orthorhombic PtCoB2 in Pmn21, orthorhombic
functional: PBE
formation energy per atom: -0.2 eV per atom

hexagonal In2GaAlO6 in P-6m2, hexagonal, biaxially strained by -1.5% in the (0001) plane
functional: LDA
cell volume per atom: 11 A^3/atom

trigonal FePtNi4 in P3m1, trigonal, biaxially strained by -0.5% in the (0001) plane
functional: PBEsol
cell volume per atom: 12 A^3/atom

FeSi-type osmium monosilicide in P213, cubic, biaxially strained by +2% in the (111) plane
functional: PBEsol
wavenumber of the lowest-lying optical phonon at the Brillouin zone centre (negative if imaginary): 121.3 1/cm

hexagonal silicon carbide in P63/mmc, hexagonal
functional: PBEsol
calculated density: 3.966 g/cc
mean nearest-neighbour distance: 2.032 Å
cell parameter a: 2.859 Å
length of lattice vector c: 4.743 Å
d_min(Si–any atom): 2.032 Å
expt.: SiC (alpha, P63mc): density = 3.15 g/cm³ (single crystal)

willemite-II silicon nitride, P = 6 GPa
functional: PBEsol
calculated E_gap: 4.0 eV
expt.: Si3N4 (amorphous) at ambient pressure: band gap = 5.0 eV (298 K)

IrCuF8 in Imm2, -2.25% uniaxial strain along [100]
functional: PBEsol
maximum atom-resolved spin moment: 1.223 Bohr magnetons
energy relative to the unstrained structure: 2.666 meV per atom
uniaxial stress σ (positive in tension): -2.481 GPa

cubic zinc arsenide in Pn-3m, cubic, P = 6 GPa
functional: RPBE
remark: doubtful: the pseudopotential, basis or grid may have caused an error
cell volume per atom: 20 A^3/atom
expt.: Zn3As2 (Pn-3m) at ambient pressure: volume = 19.61 Å³/atom (diffraction)

cubic diiron phosphide in Fm-3m, cubic, keeping the Ir2P lattice
functional: PW91
net magnetic moment μ: 0.9 μ_B/atom
expt.: Fe2P (P-62m): net moment = 0.98 μB/atom (by magnetisation measurements, on a single crystal)

2H-tungsten diselenide in P63/mmc, hexagonal, biaxially strained by -0.8% in the (0001) plane
functional: HSE06@PBE
calculated lowest direct bandgap: 2.298 eV
expt.: unstrained WSe2 (2H, P63/mmc): smallest direct gap = 1.78 eV (single crystal, 117 K, A exciton series limit, n = 2 to 5, thickness above 200 nm, exciton absorption series)

hexagonal W4Mo3N7 in P-6m2, hexagonal, P-6m2 configuration, 7% heteroatomic pairs
functional: PBE
remark: doubtful: it includes the strain energy of another functional's geometry
formation energy per atom: -0.2 eV per atom

cubic ordered Ge0.5Sn2.5N4 in F-43m, cubic, uniaxially strained by +1.5% along [001]
functional: PBEsol
cell volume per atom: 13 A^3/atom

cubic rubidium cadmium fluoride in Pm-3m, cubic, biaxially strained by -1.5% in the (110) plane
functional: WC
calculated lowest direct bandgap: 4.620 eV

geikielite (MgTiO3) in R-3, on the lattice of MgGeO3
functional: rigid-ion Morse (force field)
incompressibility: 224 GPa
expt.: MgTiO3 (R-3): bulk modulus = 161 GPa (single crystal, high-pressure single-crystal X-ray diffraction)

orthorhombic NbRu3O8 in Cmmm, orthorhombic, +2% biaxial strain parallel to (100), zero out-of-plane strain
functional: SevenNet-l3i5 (machine-learned potential)
energy relative to the unstrained structure: 15.17 meV per atom
average in-plane stress (tensile positive): 10.05 GPa

Mn2ZrTiO6 in R3
functional: PBEsol
formation energy per atom: -2.5 eV per atom

trigonal Hg6S5Te in P3m1, trigonal
functional: Stillinger-Weber (force field)
shear modulus (VRH average): 20.82 GPa
Hill-averaged Young's modulus: 56.28 GPa
elastic constant C11: 91.08 GPa
elastic constant C12: 50.60 GPa
elastic constant C13: 46.81 GPa
elastic constant C33: 98.27 GPa

orthorhombic Gd3Rh3Al8 in Immm, orthorhombic
functional: PBE+U
formation energy per atom: -0.7 eV per atom

orthorhombic magnesium silicon nitride in Pna21, orthorhombic, uniaxially strained by -2% along [100]
functional: PBE
calculated lowest direct bandgap: 4.492 eV
expt.: MgSiN2 (Pna21): smallest direct gap = 6.35 eV (film, optical transmittance)

MgIn in P4/mmm, +2% biaxial strain in the (110) plane
functional: WC
electronic DOS in a window of about ±0.2 eV centered on the Fermi energy: 0.410 states/eV per atom
⟨vF⟩: 12.52 10⁵ m/s
energy relative to the unstrained structure: 4.994 meV per atom
average in-plane stress (tensile positive): 1.676 GPa

TaSnSe4, two-dimensional structure, uniaxially strained by +1.5% along a shortest lattice vector
functional: PBEsol
transverse in-plane strain ε_trans: -0.313 %

orthorhombic CoNi2Si6 in Immm, orthorhombic, biaxially strained by +1.5% in the (001) plane
functional: r2SCAN+rVV10
electronic DOS g(EF): 0.133 states/eV per atom

GaSbSe2Te, two-dimensional structure, +4.5% in-plane biaxial strain
functional: PBEsol
remark: without LO-TO splitting
highest phonon wavenumber at q = 0 (without LO–TO splitting): 197 1/cm

tetragonal MnPt4 in I4/mmm, tetragonal
functional: PBE
net magnetic moment μ: 0.8 μ_B/atom